DFT results

## CdZn3Te4 (#115), neutral point defect V_Zn (site 1 of 2), supercell size: 32 atoms
r2SCAN+D3(BJ)-ATM+SOC results
calculated widest gap near the Fermi level: 1.278 eV
calculated gap between filled and empty levels: 0.000 eV

## Ge2N2O (Cm), Ir substituting for Ge, 1 in 12
HISS results
calculated widest gap near the Fermi level: 2.834 eV
calculated gap between filled and empty levels: 2.834 eV
net spin moment of the cell: 1 μB
largest spin moment on one atom: 0.468 μB

## NaCd2GaO4 (#121), neutral point defect V_Na, supercell size: 40 atoms
PBEsol results
calculated widest gap near the Fermi level: 1.021 eV
calculated gap between filled and empty levels: 0.000 eV

## t-hafnium(IV) oxide
HISS results
calculated widest gap near the Fermi level: 7.105 eV
calculated gap between filled and empty levels: 7.105 eV
measured: HfO2 (phase not stated): band gap 5.78 eV

## YLu2ScO6 (#146), point defect S_O (site 1 of 2), 1 out of 24
DD-RSH-CAM results
calculated widest gap near the Fermi level: 6.473 eV
calculated gap between filled and empty levels: 6.473 eV

## Cs2Tl3Br5 (#12), point defect Pb_Tl (6-fold site), 1 out of 9
PBEsol results
calculated widest gap near the Fermi level: 2.427 eV
calculated gap between filled and empty levels: 0.000 eV

## Y4Sc2O9 (#12), neutral point defect V_Sc, supercell size: 30 atoms
PBEsol results
calculated widest gap near the Fermi level: 3.204 eV
calculated gap between filled and empty levels: 0.225 eV

## In3SbS6 (#11), point defect Pb_Sb, 1 out of 4
HSE06 results
calculated widest gap near the Fermi level: 2.167 eV
calculated gap between filled and empty levels: 0.000 eV

## LiLa2FeO6 (#148), point defect Ru_Fe, 1 out of 4
mBEEF results
remark: not the ground state
calculated widest gap near the Fermi level: 0.700 eV
calculated gap between filled and empty levels: 0.700 eV

## Si2CN4 (#41), point defect Ru_Si, 1 out of 8
HSE06 results
calculated widest gap near the Fermi level: 1.975 eV
calculated gap between filled and empty levels: 1.975 eV

## RbK2BiI6 (#146), point defect Cs_K (site 1 of 2), 1 out of 8
DD-RSH-CAM results
calculated widest gap near the Fermi level: 4.867 eV
calculated gap between filled and empty levels: 4.867 eV

## orpiment (arsenious sulfide), point defect Cd_As (site 2 of 2), 1 out of 16
HSE06+D3(BJ) results
calculated widest gap near the Fermi level: 1.277 eV
calculated gap between filled and empty levels: 0.963 eV
net spin moment of the cell: 1 μB
largest spin moment on one atom: 0.288 μB
measured: undoped As2S3 (monoclinic, P21/c): band gap 2.5 eV

## ε-iron monosilicide
AK13 results
calculated widest gap near the Fermi level: 0.302 eV
calculated gap between filled and empty levels: 0.302 eV
measured: band gap 0.06 eV (ε, B20)

## tetragonal strontium titanium trioxide
LDA results
calculated widest gap near the Fermi level: 1.788 eV
calculated gap between filled and empty levels: 1.788 eV
measured: band gap 3.25 eV (perovskite, single crystal, 8 K, time-gated photoluminescence)

## scheelite-type lutetium vanadate (#88)
DD-r2SCANH results
calculated widest gap near the Fermi level: 4.826 eV
calculated gap between filled and empty levels: 4.826 eV
measured: LuVO4 (I41/amd): band gap 3.79 eV (normal-incidence reflectance maximum)

## Pb3CdS2Se2 (#160), point defect P_S (next to 3 Cd and 3 Pb), 1 out of 8
AM05 results
calculated widest gap near the Fermi level: 0.539 eV
calculated gap between filled and empty levels: 0.000 eV

## CuSnBiSe3 (#11)
RS-DDH results
calculated widest gap near the Fermi level: 0.855 eV
calculated gap between filled and empty levels: 0.855 eV

## TaVO5 (Pnma)
TPSSh results
calculated widest gap near the Fermi level: 3.061 eV
calculated gap between filled and empty levels: 3.061 eV

## Li4NpO5 (I4/m)
PBEsol results
calculated widest gap near the Fermi level: 1.332 eV
calculated gap between filled and empty levels: 0.651 eV

## PbCd5S2Se4 (#8), neutral point defect V_Se (site 2 of 4), supercell size: 36 atoms
GW (G0W0@r2SCAN) results
calculated widest gap near the Fermi level: 1.832 eV
calculated gap between filled and empty levels: 1.832 eV

## Li2MgBr4 (Cmmm), I substituting for Br (5-fold site), 6.25% I
HSE06 results
calculated widest gap near the Fermi level: 5.420 eV
calculated gap between filled and empty levels: 5.420 eV

## Ga6PAs5 (#146), neutral point defect P_As (site 1 of 3), supercell size: 24 atoms
evGW@r2SCAN results
calculated widest gap near the Fermi level: 1.750 eV
calculated gap between filled and empty levels: 1.750 eV

## scheelite-type yttrium vanadate (#88), point defect Hf_V, 1 out of 4
HISS results
calculated widest gap near the Fermi level: 3.767 eV
calculated gap between filled and empty levels: 0.313 eV
net spin moment of the cell: 1 μB
largest spin moment on one atom: 0.394 μB
measured: undoped YVO4 (zircon, I41/amd): band gap 3.8 eV (single crystal, optical absorption and reflectance)

## HfSn2Se6 (#164), neutral point defect Se_Sn, supercell size: 36 atoms
PBEsol results
calculated widest gap near the Fermi level: 0.480 eV
calculated gap between filled and empty levels: 0.480 eV

## Ag2PbMnCl6 (#148), neutral point defect Cl_i, supercell size: 30 atoms
PBEsol results
calculated widest gap near the Fermi level: 0.482 eV
calculated gap between filled and empty levels: 0.278 eV

## BaBOF3 (#14), point defect Ge_B, 1 out of 8
MGGAC results
calculated widest gap near the Fermi level: 2.948 eV
calculated gap between filled and empty levels: 1.802 eV

## InAlAsSb (#160)
HSE06 results
calculated widest gap near the Fermi level: 0.729 eV
calculated gap between filled and empty levels: 0.729 eV

## KB3S5 (#1), point defect As_S (site 2 of 5), 1 out of 20
WC results
remark: doubtful
calculated widest gap near the Fermi level: 1.183 eV

## hexagonal YGaO3 (#185), point defect Nb_Ga, 1 out of 6
HSE06 results
calculated widest gap near the Fermi level: 2.285 eV
calculated gap between filled and empty levels: 2.122 eV

## Ga3PAs2 (C222), neutral P vacancy, 24-atom cell
MVS results
calculated widest gap near the Fermi level: 0.648 eV
calculated gap between filled and empty levels: 0.000 eV

## sodium yttrium diphosphate (#4), point defect Sb_P (site 1 of 2), 1 out of 8
LDA results
calculated widest gap near the Fermi level: 3.598 eV
calculated gap between filled and empty levels: 3.598 eV

## beryllium diphosphide (#15), point defect In_P (site 2 of 5), 1 out of 32
HSE06 results
calculated widest gap near the Fermi level: 0.702 eV
calculated gap between filled and empty levels: 0.702 eV